Simulation summary

crystal & space group & system & observed & functional & remark & result \\
\hline
Cu3Au-type Zn3Ti & - & - & - & WC & - & density of states N(E) averaged over approximately E_F ± 0.2 eV 0.778 states/eV per atom; avg. Fermi velocity v_F 3.573 10⁵ m/s \\
sudburyite (PdSb) & P6_3/mmc & +1.5% biaxial strain in the (10-10) plane & - & DFT-PBE & - & density of states N(E) averaged over approximately E_F ± 0.2 eV 0.466 states/eV per atom; energy relative to the unstrained structure 3.052 meV per atom; average in-plane stress (tensile positive) 1.565 GPa \\
VMoSr2O6 & P4/mmm & - & - & DFT (LDA) & - & density of states N(E) averaged over approximately E_F ± 0.2 eV 0.349 states/eV per atom \\
Mo3ZrN4 & P-3m1 & at 3 GPa & - & DFT-PBEsol & - & density of states N(E) averaged over approximately E_F ± 0.2 eV 0.376 states/eV per atom \\
NbVO4 & Cmmm & +2.4% uniaxial strain along [100], other dimensions held & - & DFT-PBEsol & - & density of states N(E) averaged over approximately E_F ± 0.2 eV 0.537 states/eV per atom; degree of spin polarisation around E_F 81.61 %; maximum site-projected spin moment 1.491 μB; energy relative to the unstrained structure 9.384 meV per atom; σ (uniaxial, tension positive) 11.88 GPa \\
rock salt BP & - & - & - & DFT (LDA) & - & density of states N(E) averaged over approximately E_F ± 0.2 eV 0.380 states/eV per atom; avg. Fermi velocity v_F 10.81 10⁵ m/s \\
Sn8AuCo & C222 & - & - & DFT (r2SCAN) & - & density of states N(E) averaged over approximately E_F ± 0.2 eV 0.363 states/eV per atom \\
HfWSbP & Imm2 & - & - & DFT-PBEsol & doubtful & density of states N(E) averaged over approximately E_F ± 0.2 eV 0.157 states/eV per atom \\
Sn4Ni3Pd & Pm & +3% biaxial strain in the (100) plane & - & DFT-PBE & - & density of states N(E) averaged over approximately E_F ± 0.2 eV 0.365 states/eV per atom \\
C15 MgZn2 & Fd-3m & started as R32 & - & revTPSS & - & density of states N(E) averaged over approximately E_F ± 0.2 eV 0.229 states/eV per atom \\
ordered Pt2Ge0.5Si0.5 & C2/m & at 6 GPa & - & AM05 & - & density of states N(E) averaged over approximately E_F ± 0.2 eV 0.247 states/eV per atom \\
body-centered cubic Ta & - & - & shear modulus = 68.7 GPa (single crystal, resonant ultrasound spectroscopy), Young's modulus = 185 GPa (bcc), C11 = 267 GPa (bcc), C12 = 161 GPa (bcc) & DFT (r2SCAN) & - & density of states N(E) averaged over approximately E_F ± 0.2 eV 1.267 states/eV per atom; avg. Fermi velocity v_F 6.116 10⁵ m/s; VRH shear modulus G 63.49 GPa; VRH Young's modulus 172.3 GPa; second-order elastic constant C11 269.0 GPa; second-order elastic constant C12 166.2 GPa \\